Simulation summary

bcc Al, under 5 GPa; MEAM (force field); average volume per atom: 15.9 Å³/atom [observed: Al (Fm-3m) at ambient pressure: volume 16.60 Å³/atom (diffraction)]